Computed values

Pb₂HfSe₄ (I4/mmm, tetragonal) by MACE-MPA-0 (machine-learned potential) => frequency of the lowest Γ-point optical mode (negative values denote imaginary frequencies) -77.96 cm⁻¹
TiMoS3Se (P3m1), +2.25% uniaxial strain along [11-20], other dimensions held by vdW-DF-cx => calculated band gap 0.00 eV
AuPS2 (Cm) by PBEsol+D3(BJ) => formation energy from the elements -0.14 eV per atom
TiV₂S₄Se₂ (P3̄m1, trigonal) by LDA (VWN) => net magnetization 0.15 μB/atom
B₂NP (I4̄2d, tetragonal), at 6 GPa by r2SCAN => frequency of the lowest Γ-point optical mode (negative values denote imaginary frequencies) 414.8 cm⁻¹, orientation-averaged phonon thermal conductivity at room temperature 224.7 W m⁻¹ K⁻¹, κ_ph(300 K) perpendicular to the c axis 232.6 W m⁻¹ K⁻¹, phonon thermal conductivity along the c-axis at room temperature 209.0 W m⁻¹ K⁻¹, direction-averaged lattice contribution to the thermal conductivity at room temperature with every element isotopically pure 243.6 W m⁻¹ K⁻¹
RuN₂ (Pnnm, orthorhombic) by HSE06 => volume 8.8 Å^3/atom
LiScIrP (F4̄3m, cubic) by HSE06 (remark: doubtful: it includes the strain energy of another functional's geometry) => formation energy from the elements -0.91 eV per atom
Cs₂MgPbSe₄ (I4̄2m, tetragonal) by PET-OMAD-S (machine-learned potential) => formation energy from the elements -0.87 eV per atom
Li3PSe3S (Cm) by GW (G₀W₀@HSE06) => calculated direct band gap 4.053 eV
Mo₂WRu₃Ni₆ (C2/m, monoclinic), -2.4% biaxial strain in the (001) plane by r2SCAN (remark: without LO-TO splitting) => ω_max(Γ) 286 cm⁻¹
InGa₅As₃Sb₃ (P3m1, trigonal), +0.8% biaxial strain in the (0001) plane by N12 => E(ε) − E(0) 1.089 meV/atom, mean in-plane stress (negative in compression) 0.958 GPa
KCaAs (P4/nmm, tetragonal) by r2SCAN => calculated band gap 1.92 eV
ZrIr₂In (I4/mmm, tetragonal) by HSE06 => near-Fermi-level density of states (DOS, window half-width ≈ 0.2 eV) 0.193 states/eV per atom, average v_F 9.992 10⁵ m/s
tetragonal MnN, +2.4% biaxial strain in the (001) plane by optPBE-vdW => near-Fermi-level density of states (DOS, window half-width ≈ 0.4 eV) 0.461 states/eV per atom, maximum site-projected spin moment 3.169 μ_B, E(ε) − E(0) 13.57 meV/atom, mean in-plane stress (negative in compression) 9.083 GPa [lab value: unstrained MnN (theta-MnN, tetragonally distorted NaCl type, I4/mmm): ordered moment = 3.3 μB (for Mn, 300 K, neutron powder diffraction)]
TiRuCu₄ (F4̄3m, cubic) by r2SCAN => near-Fermi-level density of states (DOS, window half-width ≈ 0.2 eV) 0.979 states/eV per atom, Drude ħω_p (rms average over x, y and z) 2.479 eV, ρ_0λ averaged over transport directions 16.05 10⁻¹⁶ Ω m²
BaPt₄In (F4̄3m, cubic) by LDA => formation energy from the elements -0.51 eV per atom